First-principles data

| crystal | space group | system | theory | remark | result | experiment |
|---|---|---|---|---|---|---|
| rock-salt PbTe | Fm-3m | +1.2% uniaxial strain along [111] | r²SCAN | - | cell volume per atom 35.0 Å3/atom | unstrained PbTe (Fm-3m): volume = 33.73 Å³/atom (diffraction) |
| rhombohedral HfTeF$_{2}$ | R3m | - | HSE06 | - | cell volume per atom 16.3 Å3/atom | - |
| NbS | P-6m2 | -1% biaxial strain in the (10-10) plane | PBEsol | - | lowest ω$_{opt}$(Γ) (< 0 if imaginary) 374.1 cm^-1 | - |
| tetragonal Ir$_{3}$Cu | P4/mmm | - | HSE06 | - | lowest ω$_{opt}$(Γ) (< 0 if imaginary) 112.9 cm^-1 | - |
| tetragonal RbAuC$_{2}$ | P4/mmm | -3% uniaxial strain along [001] | r²SCAN | - | avg. transverse strain ε$_{T}$ 0.038 % | - |
| rhombohedral Ti$_{3}$Mo$_{2}$Si$_{2}$C$_{7}$ | R3m | -1.5% biaxial strain in the (0001) plane | PBEsol | - | strain energy per atom 5.383 meV per atom; average in-plane normal stress (+ tensile, − compressive) -4.722 GPa | - |
| MgNi2Al | P4/mmm | +0.75% uniaxial strain along [110] | HSE06 | - | theoretical energy gap 0.00 eV | - |
| CsAuZnTe2 | Cmme | - | PBEsol | - | Γ-point frequency of the computational cell's topmost phonon branch 193.7 cm^-1 | - |
| O1-NiO2 | P-3m1 | +1.6% uniaxial strain along [1-100] | SevenNet-0+D3(BJ) (machine-learned potential) | - | strain energy per atom 1.727 meV per atom; σ$_{uniaxial}$ (tensile > 0) 3.631 GPa | - |
| tetragonal Sn$_{2}$SiGeO$_{8}$ | I-4m2 | - | HISS | - | Θ$_{D}$ (elastic) 594.3 K | - |
| cubic ScMn$_{5}$ | F-43m | - | WC | not the ground state | DOS near E$_{F}$ (about ±0.2 eV) 2.198 states/eV per atom; near-E$_{F}$ spin polarization -61.04 %; largest atomic spin magnetic moment 3.983 μ_B | - |
| L21 MnFe$_{2}$Ge | - | - | vdW-DF-cx | - | heat of formation -0.16 eV per atom | - |
| RbLuRuH6 | F-43m | - | HSEsol+SOC | - | theoretical E$_{g}$^dir 3.449 eV | - |
| hexagonal Sc$_{2}$Ni$_{2}$GeSi | P-6m2 | on the lattice of Nd2Ni2GeSi | HISS | - | DOS near E$_{F}$ (about ±0.2 eV) 0.744 states/eV per atom | - |
| orthorhombic Ta$_{5}$Pt$_{3}$ | Cmmm | - | HSE03 | - | theoretical energy gap 0.00 eV | - |
| NbAu2 | Cmcm | - | PBEsol | - | cell volume per atom 16.9 Å3/atom | NbAu2 (P6/mmm): volume = 16.69 Å³/atom (diffraction) |
| tetragonal K$_{2}$HgSnSe$_{4}$ | I-42m | -1.5% biaxial strain in the (001) plane | PBEsol+D3(BJ) | - | theoretical energy gap 1.34 eV | unstrained K2HgSnSe4 (tetragonal): band gap = 2.01 eV |
| hexagonal Ti$_{4}$ZnInN$_{2}$ | P-6m2 | -1% uniaxial strain along [1-100] | HSE06 | - | cell volume per atom 13.5 Å3/atom | - |
| cubic W$_{3}$V | Fm-3m | - | PBEsol+DMFT | - | maximum long-time d-shell magnetic moment in the paramagnetic phase 0.055 μ_B; largest instantaneous d-shell magnetic moment 1.785 μ_B; QP mass enhancement 1.064 | - |
| tetragonal Ca$_{2}$PtAuN | P4/mmm | on the lattice of Ca2NiAuN | PBEsol | - | electron-phonon resistivity at 300 K 9.4 uOhm cm | - |
| trigonal MgAl$_{2}$SnO$_{6}$ | P-3m1 | - | r2SCAN+rVV10 | - | effective mass of electrons 0.45 m_e | - |
| tetragonal MgTa$_{2}$Sn | P4/mmm | - | PBEsol | - | cell volume per atom 18.5 Å3/atom | - |
| tetragonal ScZrGa | I4mm | - | AM05 | - | DOS near E$_{F}$ (about ±0.2 eV) 0.730 states/eV per atom; Fermi-surface average of v$_{F}$ 3.299 10⁵ m/s | - |
| monoclinic HgSn$_{2}$ZnTe$_{4}$ | C2/m | - | HSE06 | - | cell volume per atom 28.6 Å3/atom | - |